First-principles data

With HSE06, we obtain for kyanite (Al2SiO5) (P-1) an E_f of -3.06 eV atom⁻¹. In the lab, it shows a formation enthalpy of -2594 kJ/mol (298 K, NIST-JANAF thermochemical tables).
With PBEsol, we obtain for Be12SiB6 (#8) an E_f of -0.03 eV atom⁻¹.
With r2SCAN+U+rVV10, we obtain for Rb2Ni3O7 (P-1) an E_f of -1.02 eV atom⁻¹.
With r2SCAN+rVV10, we obtain for K2CdSiSe4 (#29) an E_f of -1.01 eV atom⁻¹.
Calculations on Na4Eu(CN2)3 (#229) with r2SCAN yield an E_f of -0.68 eV atom⁻¹.
With r2SCAN, we obtain for Y2ZrNb2B10 (#183) an E_f of -0.84 eV atom⁻¹.
Calculations on GeTe4 (I-42d) with r2SCAN+rVV10 yield an E_f of 0.03 eV atom⁻¹.
Calculations on LiNi2Be (#225) with PBEsol yield an E_f of -0.16 eV atom⁻¹.
Calculations on MnFeGe (I4mm) with r2SCAN yield an E_f of -0.02 eV atom⁻¹.
Calculations on Zn3Si4H4Br6 (#164) with r2SCAN+rVV10 yield an E_f of -0.48 eV atom⁻¹.
With r2SCAN, we obtain for 3C-SiC (F-43m) an E_f of -0.30 eV atom⁻¹. Experiment gives it a formation enthalpy of -66.9 kJ/mol, or -0.347 eV/atom (3C, 300 K).
With r2SCAN+rVV10, we obtain for Be4PoTe3 (#160) an E_f of -0.37 eV atom⁻¹.
With r2SCAN+rVV10, we obtain for Ba4Al4Ge3Si (P63/mmc) an E_f of -0.56 eV atom⁻¹.
Calculations on Ni2Te (#194) with r2SCAN yield an E_f of 0.09 eV atom⁻¹.
Calculations on TlBa2LaTi4O12 (#38) with r2SCAN yield an E_f of -3.23 eV atom⁻¹.
With r2SCAN, we obtain for ordered In0.5Al0.5N (#122) an E_f of -0.83 eV atom⁻¹.